First-principles data

Calculations on HfVO4 (P4/mmm) with LDA (VWN) yield a magnetic moment per atom of 0.17 μB/atom.
With DFT-LDA, we obtain for As$_{2}$IrCoO$_{6}$ (P4mm, No. 99) a magnetic moment per atom of 0.18 μB/atom.
Calculations on Mn5Si3 (P63/mcm) (on the lattice of Nb5Si3) with DFT (PBEsol) yield a magnetic moment per atom of 1.77 μB/atom.
Calculations on Pb2FeNbO6 (Pmm2) (spins alternating (001) planes) with HSEsol yield a magnetic moment per atom of 0.00 μB/atom.
Calculations on Ru$_{2}$GdSi$_{2}$ (I4/mmm, No. 139) with r2SCAN+rVV10 yield a magnetic moment per atom of 1.44 μB/atom. Measurements on Ru2GdSi2 (I4/mmm) find a saturation moment per atom of 1.4 μB (ThCr2Si2-type tetragonal, forced ferromagnetic, single crystal, 5 K, magnetization).
Calculations on Rb2VPAs (Immm) with DFT (PBE) yield a magnetic moment per atom of 0.40 μB/atom.
With DFT (PBEsol), we obtain for Pr (Fm$\bar{3}$m, No. 225) a magnetic moment per atom of 1.83 μB/atom.
With vdW-DF-cx, we obtain for Pt$_{2}$VSe$_{4}$Te$_{2}$ (P$\bar{3}$m1, No. 164) (under 6 GPa pressure) a magnetic moment per atom of 0.17 μB/atom.